Calculated properties

FePt3 (Cmmm) by r2SCAN => states at the Fermi level per eV per atom of its element (Fe 3d) 0.83, states at the Fermi level per eV per atom of its element (Pt 5d) 0.54
CuF6NiPb (P-31c) by r2SCAN+U => nearest neighbours (Ni–F) 2.01 Å, nearest neighbours (Cu–F) 2.02 Å, nearest neighbours (Pb–F) 2.47 Å
C6H8AgIN2 (P-1) by r2SCAN+rVV10 => bulk over shear modulus 3.08, longitudinal sound speed 2.59 km/s, transverse sound speed 1.23 km/s, mean sound speed 1.39 km/s, Debye temperature 183 K, minimum lattice thermal conductivity 0.55 W/(m K)
AsCuSiTi (P4/nmm) by r2SCAN => colour CIELAB (L*) 75, colour CIELAB (a*) 0.00, colour CIELAB (b*) 1, colour CIELAB (C*) 1
Ba2IrRh3Sn4 (P-4m2), Mössbauer hyperfine parameters of 119Sn by r2SCAN => mean isomer shift against CaSnO3 or SnO2 1.80 mm/s
Pt12SnY3 (P4/mmm) by r2SCAN => electrons per atom (filled shells, Y 4d) 2.2, band centre from the Fermi level (filled shells, Y 4d) -3.38 eV, electrons per atom (filled shells, Pt 5d) 9.0, band centre from the Fermi level (filled shells, Pt 5d) -3.10 eV, electrons per atom (filled shells, Sn 5s) 1.4, band centre from the Fermi level (filled shells, Sn 5s) -8.09 eV
CrMnNa2Te4 (P2/m) by r2SCAN+rVV10 => resistivity times mean free path along worst axis 102 ×10⁻¹⁶ Ω m², spin polarisation of current 100 %
Ba3CeSe7 (Imm2) by r2SCAN+rVV10 shifted to the HSE06 gap => calculated onset above band gap 0.10 eV, onset of direct absorption at 10 per μm 2.09 eV, direct absorption at 589 nm 11 per μm, efficiency of an ideal solar cell 0.5 μm thick by direct absorption 24.2 %
CrMnFeSi (F-43m) by r2SCAN => magnetisation 0.27 T, spin polarisation at Fermi level 100 %
B2CaS4 (P21/c) by r2SCAN => elastic constant (C44) 30.5 GPa, elastic constant (C55) 28.5 GPa, elastic constant (C66) 24.5 GPa, elastic constant (C15) -3.5 GPa, elastic constant (C25) -1.0 GPa, elastic constant (C35) -20.2 GPa
Co3GeLa2 (R-3m) by r2SCAN => net magnetic moment 0.0 μB per atom
O9Ti2V4 (P-3c1) by r2SCAN+U => electron density of states mass 13 m_e, effective density of conduction states at 300 K 1.1e+21 per cm³, distance to the next conduction band of its spin 0.00 eV, hole mass 3.6 m_e, hole density of states mass 4.1 m_e, effective density of valence states at 300 K 2.1e+20 per cm³
AlGaMgZr (Pmmm) by r2SCAN => field gradient Vzz (Mg) 1.45 ×10²¹ V/m², field gradient's asymmetry (Mg) 0.48, quadrupole coupling size (Mg) 6.97 MHz, highest NQR line (Mg) 2.01 MHz, field gradient Vzz (Zr) 0.92 ×10²¹ V/m², field gradient's asymmetry (Zr) 0.48
Rh4Ir (I4/m), 193Ir Mössbauer spectrum by r2SCAN => isomer shift against Ir metal (Ir) 0.71 mm/s
CaInIr (Pnma) by r2SCAN => volume 22 Å³ per atom
Al4La2MgPt3 (P-4m2) by r2SCAN => states at the Fermi level 0.62 per eV per atom
AgCl4Cs2Cu (Fddd) by r2SCAN+rVV10 shifted to the HSE06 gap => onset of direct absorption at 1 per μm 4.04 eV, calculated onset above band gap 0.39 eV, onset of direct absorption at 10 per μm 5.75 eV, direct absorption at 589 nm 0.00 per μm, efficiency of an ideal solar cell 0.5 μm thick by direct absorption 0.1 %
CaGeMg3N4 (Cm) by r2SCAN => elastic constant (C46) 8.1 GPa
AuKTe (Pmma) by r2SCAN+rVV10 => hole mass (along a) 0.39 m_e, hole mass (along b) 0.57 m_e, hole mass (along c) 0.67 m_e
TmRh4B4 (P42/nmc) by r2SCAN => states at the Fermi level 0.45 per eV per atom
Ga2ScSn (P4/mmm) by r2SCAN => colour CIELAB (L*) 87, colour CIELAB (a*) -2, colour CIELAB (b*) 6, colour CIELAB (C*) 6
Ag2CeRb2Se4 (C2/m) by r2SCAN+rVV10 => hole mass (along b) 0.47 m_e, hole mass (along a) 6.5 m_e
CsCuAlF6 (Pnma) by r2SCAN shifted to the HSE06 gap => refractive index at 589 nm (along a) 1.49, refractive index at 589 nm (along b) 1.44, refractive index at 589 nm (along c) 1.45
Cu3S3Sb (P21/c) by r2SCAN => formation energy -0.3 eV per atom [expt.: formation enthalpy -219 kJ/mol (powder, 298 K, EMF with a Cu+ solid electrolyte)]
cubic potassium aluminate by r2SCAN => shear modulus 41.0 GPa, Young's modulus 108 GPa, Poisson ratio 0.32, density 2.56 g/cm³, hydrostatic bulk modulus 99.5 GPa, universal anisotropy index 3.8
K2PuS4Sc (P2/m) by r2SCAN+rVV10 => nearest neighbours (Sc–S) 2.62 Å, nearest neighbours (Pu–S) 2.78 Å, nearest neighbours (K–S) 3.10 Å
Cu6LaY2 (P6/mmm) by r2SCAN => interband ε2 (0.5 eV) 76, interband ε2 (0.75 eV) 53, interband ε2 (1 eV) 43, interband ε2 (1.25 eV) 35, interband ε2 (1.5 eV) 22, interband ε2 (2 eV) 6.8
CuF3 (copper(III) fluoride) (P6322) by r2SCAN => electron density of states mass 8.8 m_e, effective density of conduction states at 300 K 6.6e+20 per cm³, distance to the next conduction band of its spin 0.05 eV, hole mass 3.0 m_e, hole density of states mass 4.8 m_e, effective density of valence states at 300 K 2.6e+20 per cm³
Au4BiLa2Zn (P-3m1) by r2SCAN => elastic constant (C11) 111 GPa, elastic constant (C12) 78.1 GPa, elastic constant (C13) 64.2 GPa, elastic constant (C33) 95.6 GPa, elastic constant (C44) 25.4 GPa, elastic constant (C14) -8.3 GPa
Ta3RuRh2 (P4/mmm) by r2SCAN => nearest neighbours (Ta–Ru) 2.72 Å, nearest neighbours (Ta–Rh) 2.78 Å
Ca6O8Sn (Fm-3m) by r2SCAN => elastic constant (C11) 205 GPa, elastic constant (C12) 59.9 GPa, elastic constant (C44) 69.5 GPa
AgGeLi4 (Cmcm) by r2SCAN => resistivity times mean free path along worst axis 26.5 ×10⁻¹⁶ Ω m²